First-principles data

At the optB88-vdW level, Fe2P (diiron phosphide) (space group P-62m) shows a shear modulus of a randomly oriented polycrystal of 86.0 GPa, an orientation-averaged Young's modulus of 227 GPa, an isotropic Poisson's ratio of 0.321, an elastic constant C11 of 321 GPa, an elastic constant C12 of 139 GPa and an elastic constant C13 of 173 GPa.

At the vdW-DF-cx level, rock-salt hafnium nitride (space group Fm-3m) shows a shear modulus of a randomly oriented polycrystal of 164 GPa, an orientation-averaged Young's modulus of 414 GPa, an isotropic Poisson's ratio of 0.263, an elastic constant C11 of 645 GPa, an elastic constant C12 of 114 GPa and an elastic constant C13 of 114 GPa. Experimentally, HfN (Fm-3m) has a shear modulus of 202 GPa (cubic), a Young's modulus of 420 GPa (ceramic, 298 K, stoichiometric, porosity unknown), a Poisson's ratio of 0.25 (cubic), a C11 of 679 GPa (295 K, neutron scattering) and a C12 of 119 GPa (rock salt).

According to BLYP, half-Heusler BiPdGd has a shear modulus of a randomly oriented polycrystal of 28.2 GPa, an orientation-averaged Young's modulus of 73.7 GPa, an isotropic Poisson's ratio of 0.307, an elastic constant C11 of 98.9 GPa, an elastic constant C12 of 46.1 GPa and an elastic constant C13 of 46.1 GPa. Measurements on it find a Young's modulus of 102 GPa (half-Heusler, polycrystal, spark plasma sintered, PEM).

At the PBE0 level, NaI (space group Fm-3m) shows a shear modulus of a randomly oriented polycrystal of 9.01 GPa, an orientation-averaged Young's modulus of 22.7 GPa, an isotropic Poisson's ratio of 0.261, an elastic constant C11 of 31.6 GPa, an elastic constant C12 of 8.0 GPa and an elastic constant C13 of 8.0 GPa. When it is measured, the shear modulus is 8.4 GPa, the Young's modulus is 22 GPa, the Poisson's ratio is 0.25 (298.15 K), the C11 is 29.31 GPa (single crystal, 293 K, ultrasonic) and the C12 is 9 GPa (cubic, single crystal, 298 K).

According to BEEF-vdW, wurtzite ZnO (space group P63mc) has a shear modulus of a randomly oriented polycrystal of 42.8 GPa, an orientation-averaged Young's modulus of 115 GPa, an isotropic Poisson's ratio of 0.344, an elastic constant C11 of 185 GPa, an elastic constant C12 of 100 GPa and an elastic constant C13 of 86.0 GPa. In experiments on ZnO (P63mc), the shear modulus is 45.55 GPa (wurtzite, single crystal, 293 K, Hill average from single-crystal constants, ultrasonic pulse), the Young's modulus is 127 GPa, the Poisson's ratio is 0.36 (polycrystal, 298 K), the C11 is 209.6 GPa (wurtzite), the C12 is 121 GPa (wurtzite) and the C13 is 105.1 GPa (single crystal, 300 K).

At the optB86b-vdW level, hcp Re (space group P63/mmc) shows a shear modulus of a randomly oriented polycrystal of 180 GPa, an orientation-averaged Young's modulus of 466 GPa, an isotropic Poisson's ratio of 0.295, an elastic constant C11 of 632 GPa, an elastic constant C12 of 278 GPa and an elastic constant C13 of 226 GPa. Experimentally, it has a shear modulus of 179 GPa (hcp, 298 K), a Young's modulus of 460 GPa (hcp, 293 K, in tension), a Poisson's ratio of 0.26 (polycrystal, 298 K), a C11 of 616 GPa (single crystal), a C12 of 275.3 GPa (hexagonal, single crystal, 298 K) and a C13 of 206 GPa (single crystal, 300 K).

At the r2SCAN level, Pb (lead) (space group Fm-3m) shows a shear modulus of a randomly oriented polycrystal of 10.9 GPa, an orientation-averaged Young's modulus of 30.2 GPa, an elastic constant C11 of 51.9 GPa, an elastic constant C12 of 41.2 GPa, an elastic constant C13 of 41.2 GPa and an elastic constant C33 of 51.9 GPa. As measured, Pb (Fm-3m) has a shear modulus of 5.59 GPa (fcc), a Young's modulus of 16 GPa, a C11 of 49.53 GPa (single crystal, 300 K) and a C12 of 42.31 GPa (fcc, single crystal, 296 K).

At the r2SCAN0 level, sodium beta-alumina (NaAl11O17) shows a shear modulus of a randomly oriented polycrystal of 78.8 GPa, an orientation-averaged Young's modulus of 206 GPa, an isotropic Poisson's ratio of 0.305, an elastic constant C11 of 368 GPa, an elastic constant C12 of 142 GPa and an elastic constant C13 of 73.6 GPa. In the lab, it shows a Young's modulus of 210 GPa (β-Al2O3), a Poisson's ratio of 0.25 (beta alumina, ceramic, nominal composition), a C11 of 338 GPa (beta alumina, single crystal, inelastic neutron scattering) and a C12 of 143 GPa (beta alumina, single crystal, inelastic neutron scattering).